Simulation summary

| compound | symmetry | system | method | remark | result | experiment |
|---|---|---|---|---|---|---|
| zinc tungstate (ZnWO4) | P2/c | - | vdW-DF-cx | - | length of lattice vector a 4.672 Å; b lattice parameter 5.724 Å; lattice parameter c 4.921 Å; angle β between lattice vectors a and c 90.56 degrees | a = 4.699, b = 5.729, c = 4.937 Å (single crystal, 293 K, single-crystal X-ray diffraction, on the paper's own axes) |
| Gd5Si3 | P6_3/mcm | - | r²SCANh | - | net spin moment 4.75 Bohr magnetons per atom | - |
| scheelite calcium tungstate | - | - | HSE06+D3 | - | heat of formation -2.68 eV atom⁻¹ | formation enthalpy = -1624 kJ/mol, or -2.8053 eV/atom (298 K) |
| Zr2Ag | I4/mmm | - | BEEF-vdW | - | length of lattice vector a 3.258 Å; lattice parameter c 12.294 Å | a = 3.246, c = 12.004 Å (diffraction) |
| face-centered cubic silver | - | - | PBE+D3 | - | polycrystalline shear modulus G 35.1 GPa; E_iso 95.3 GPa; aggregate Poisson's ratio 0.358; elastic stiffness coefficient c11 136 GPa; elastic stiffness coefficient c12 99.3 GPa; elastic stiffness coefficient c13 99.3 GPa | shear modulus = 28 GPa (approximate), Young's modulus = 76 GPa (fcc), Poisson's ratio = 0.367 (293 K, isotropic aggregate), C11 = 122 GPa (cubic, 298 K), C12 = 89.7 GPa (fcc, single crystal, 298 K) |
| sodium borohydride (NaBH4) | P4_2/nmc | - | r2SCAN | - | heat of formation -0.38 eV atom⁻¹ | NaBH4 (Fm-3m): formation enthalpy = -0.316 eV/atom (298 K) |
| kesterite-type copper zinc germanium selenide | - | - | r2SCAN | - | calculated smallest direct band-gap energy Eg,dir 0.31 eV | band gap = 1.38 eV (powder, diffuse reflectance) |
| GdIr2 | Fd-3m | - | PBEsol | - | atomic volume 17.7 Å³/atom | volume = 17.93 Å³/atom (diffraction) |
| penroseite (nickel diselenide) | - | - | PBEsol | - | length of lattice vector a 5.826 Å | a = 5.96 Å (powder) |
| fluorite uranium dioxide | - | on the r2SCAN+U structure | mTASK | - | calculated smallest direct band-gap energy Eg,dir 0.51 eV | band gap = 1.87 eV (approximate value) |
| GdPd3 | Pm-3m | - | LAK | - | length of lattice vector a 4.219 Å | a = 4.092 Å (cubic AuCu3 type, 300 K, powder X-ray diffraction) |
| B2 RuAl | Pm-3m | - | PBEsol | - | length of lattice vector a 2.977 Å | a = 2.992 Å (diffraction) |
| La4InSbS9 | P4_12_12 | - | PBE | - | heat of formation -1.62 eV atom⁻¹ | - |
| Zr5Ge3 | P63/mcm | - | HSEsol | - | heat of formation -0.95 eV atom⁻¹ | - |
| Li2In2SiS6 | Cc | - | MS2 | - | atomic volume 22.1 Å³/atom | volume = 21.87 Å³/atom (296 K, diffraction) |
| strontium peroxide (SrO2) | I4/mmm | - | PBEsol | - | heat of formation -1.98 eV atom⁻¹ | formation enthalpy = -153.6 kcal/mol (298 K) |
| aragonite-type strontium carbonate | - | - | revPBE+D3 | - | elastic stiffness coefficient c33 97.7 GPa; elastic stiffness coefficient c44 34.4 GPa; elastic stiffness coefficient c66 24.4 GPa | - |
| A-type praseodymium(III) oxide | - | on the r2SCAN structure | r²SCANh | 4f levels left out | calculated bandgap energy 4.97 eV | band gap = 3.9 eV (single crystal, optical absorption edge) |
| iridarsenite (IrAs2) | P21/c | - | B3LYP | - | length of lattice vector a 6.167 Å; b lattice parameter 6.168 Å; lattice parameter c 6.258 Å; angle β between lattice vectors a and c 112.69 degrees | a = 6.055, b = 6.072, c = 6.159 Å (powder, on the paper's own axes) |
| NiWO4 | P2/c | - | rVV10 | - | heat of formation -1.89 eV atom⁻¹ | formation enthalpy = -1128 kJ/mol (298 K) |
| CsYZnSe3 | Cmcm | on the r2SCAN+rVV10 structure | HISS | - | calculated bandgap energy 3.43 eV | band gap = 2.29 eV ((001) face, optical) |
| rock salt holmium nitride | - | - | vdW-DF2 | - | length of lattice vector a 4.968 Å | a = 4.874 Å (NaCl type) |
| potassium lead chloride (KPb2Cl5) | P2_1/c | - | HSE06 | it relaxed far from the starting structure | length of lattice vector a 8.906 Å; b lattice parameter 8.146 Å; lattice parameter c 12.665 Å; angle β between lattice vectors a and c 90.33 degrees | - |
| LiSn2As2 | R-3m | - | AM05 | - | heat of formation -0.25 eV atom⁻¹ | - |
| alpha-As2Te3 | C2/m | - | HSE06+D3 | - | polycrystalline shear modulus G 30.3 GPa; E_iso 72.4 GPa; aggregate Poisson's ratio 0.194; elastic stiffness coefficient c11 72.3 GPa; elastic stiffness coefficient c12 9.9 GPa; elastic stiffness coefficient c13 15.0 GPa | - |
| cerium tetraboride (CeB4) | P4/mbm | - | r²SCAN-L | - | net spin moment 0.00 Bohr magnetons per atom | - |
| zinc blende gallium antimonide | F-43m | - | BLYP | - | νTO(Γ) 193 cm-1 | zone-centre TO phonon = 230 cm⁻¹ (zincblende) |
| HgCdSBr | Cmmm | - | revPBE | - | length of lattice vector a 12.008 Å; b lattice parameter 33.825 Å; lattice parameter c 4.298 Å | - |
| Tl2Cu2SnS4 | Ibam | - | rev-vdW-DF2 | - | atomic volume 22.8 Å³/atom | volume = 22.58 Å³/atom (175 K, diffraction) |
| ZrSeS | P3m1 | - | PBE0 | - | length of lattice vector a 3.733 Å; lattice parameter c 6.737 Å | - |
| beta-UO3 | P21 | - | PBE0 | - | atomic volume 15.5 Å³/atom | UO3 (Pm-3m): volume = 18.06 Å³/atom (diffraction) |
| C15 LuFe2 | Fd-3m | - | r²SCAN+rVV10 | - | crystal cohesive energy 4.88 eV atom⁻¹ | - |